{"formula": "NaAuBr2", "sg": "R-3m, rhombohedral", "xc": "r2SCAN", "volume per atom [Å³ per atom]": 25.2}
{"formula": "TaRe", "sg": "Cmmm, orthorhombic", "xc": "PBEsol", "volume per atom [Å³ per atom]": 15.9}
{"formula": "SnSiO4", "sg": "C2, monoclinic", "xc": "PBE", "volume per atom [Å³ per atom]": 18.8}
{"formula": "Au5Bi", "sg": "R32, rhombohedral", "xc": "PET-MAD-S 1.6 (machine-learned potential)", "remark": "doubtful: it relaxed to a cell whose proportions differ from the given one's by over 8%", "volume per atom [Å³ per atom]": 19.4}
{"formula": "TaNi3GeSi3", "sg": "Pm", "case": "-0.75% biaxial strain in the (001) plane", "xc": "revTPSS", "volume per atom [Å³ per atom]": 13.0}
{"formula": "cubic Laves phase LaNi2", "measured": "volume = 16.29 Å³/atom (diffraction)", "xc": "MACE-MPA-0 (machine-learned potential)", "volume per atom [Å³ per atom]": 16.6}
{"formula": "Ru2Ni5Ge2Si2", "sg": "P3m1, trigonal", "xc": "MACE-MPA-0 (machine-learned potential)", "volume per atom [Å³ per atom]": 12.9}
{"formula": "Hf2ZrNbO8", "sg": "Pmm2", "xc": "PBE", "volume per atom [Å³ per atom]": 11.2}
{"formula": "GaAlAsBi", "sg": "I212121, orthorhombic", "xc": "PBEsol", "volume per atom [Å³ per atom]": 26.9}
{"formula": "BaFe2PSb", "sg": "I4mm, tetragonal", "xc": "MACE-MPA-0 (machine-learned potential)", "volume per atom [Å³ per atom]": 20.3}
{"formula": "In2GaAlS6", "sg": "R3, rhombohedral", "case": "R3 chemical order, 50% hetero-pairs", "xc": "PBEsol", "volume per atom [Å³ per atom]": 19.7}
{"formula": "Co7Cu3", "sg": "Amm2, orthorhombic", "case": "-2% [010] uniaxial strain", "xc": "PBEsol", "volume per atom [Å³ per atom]": 10.6}
{"formula": "BiSbSe2Te", "sg": "R3m, rhombohedral", "xc": "PET-OMAD-S+D3(BJ) (machine-learned potential)", "volume per atom [Å³ per atom]": 27.2}
{"formula": "Ti2RhCu", "sg": "P4/mmm, tetragonal", "xc": "MACE-MPA-0 (machine-learned potential)", "volume per atom [Å³ per atom]": 14.7}
{"formula": "NbMoSe4", "sg": "P-6m2, hexagonal", "xc": "GFN1-xTB (tight binding)", "volume per atom [Å³ per atom]": 18.8}
{"formula": "YGaN2", "sg": "R-3m, rhombohedral", "xc": "optB88-vdW", "volume per atom [Å³ per atom]": 12.1}
{"formula": "Zr3MoC4", "sg": "C2/m, monoclinic", "case": "+1.5% [001] uniaxial strain", "xc": "PBE", "volume per atom [Å³ per atom]": 12.4}
{"formula": "SiTi", "sg": "I-4m2, tetragonal", "xc": "LAK", "volume per atom [Å³ per atom]": 16.2}
{"formula": "aluminum tantalate", "sg": "C2/m, monoclinic", "case": "+1.5% [010] uniaxial strain", "measured": "unstrained AlTaO4 (C2/m): volume = 11.73 Å³/atom (diffraction)", "xc": "PET-MAD-S 1.6 (machine-learned potential)", "volume per atom [Å³ per atom]": 11.8}
{"formula": "MgHfHg6", "sg": "P-6m2, hexagonal", "case": "-0.75% [0001] uniaxial strain", "xc": "PET-MAD-S 1.6 (machine-learned potential)", "volume per atom [Å³ per atom]": 21.6}
{"formula": "MgZnO2", "sg": "P3m1, trigonal", "case": "under biaxial strain of +3% in the (0001) plane", "xc": "rigid-ion Morse (force field)", "remark": "doubtful: it relaxed to a cell whose proportions differ from the given one's by over 8%", "volume per atom [Å³ per atom]": 10.6}
{"formula": "NaW2S4", "sg": "P2/m, monoclinic", "xc": "PBEsol", "volume per atom [Å³ per atom]": 18.8}
{"formula": "In2PAs", "sg": "P-4m2, tetragonal", "case": "external pressure of 2 GPa", "xc": "LDA", "volume per atom [Å³ per atom]": 25.1}
{"formula": "SrFeCO2", "sg": "P4/mmm, tetragonal", "case": "+0.75% [001] uniaxial strain", "xc": "PBE", "volume per atom [Å³ per atom]": 12.0}
{"formula": "Cs2TaVS6", "sg": "Fm-3m, cubic", "xc": "PET-OMAD-S (machine-learned potential)", "volume per atom [Å³ per atom]": 21.6}
{"formula": "Sc2Ge2Te5", "sg": "P-3m1", "case": "+0.5% uniaxial strain along [1-100]", "xc": "rev-vdW-DF2", "volume per atom [Å³ per atom]": 28.6}
{"formula": "rocksalt silicon carbide", "sg": "Fm-3m, cubic", "measured": "SiC (R3m): volume = 10.36 Å³/atom (diffraction)", "xc": "PBE", "volume per atom [Å³ per atom]": 8.4}
{"formula": "Mg3Cd", "sg": "P63/mmc, hexagonal", "xc": "revPBE+D3(BJ)", "volume per atom [Å³ per atom]": 20.1}
{"formula": "AgNi2Sb", "sg": "R-3m, rhombohedral", "case": "external pressure of 4.5 GPa", "xc": "r2SCAN", "volume per atom [Å³ per atom]": 14.5}
{"formula": "TiW2Al", "sg": "Fm-3m, cubic", "xc": "PBEsol", "volume per atom [Å³ per atom]": 15.3}
{"formula": "zirconia", "sg": "P42/nmc, tetragonal", "case": "under biaxial strain of -2.4% in the (001) plane", "measured": "unstrained ZrO2 (P42/nmc): volume = 11.16 Å³/atom (diffraction)", "xc": "MACE-MPA-0 (machine-learned potential)", "volume per atom [Å³ per atom]": 11.4}
{"formula": "NaCl-type indium monoselenide", "xc": "PBE+D3(BJ)", "volume per atom [Å³ per atom]": 24.9}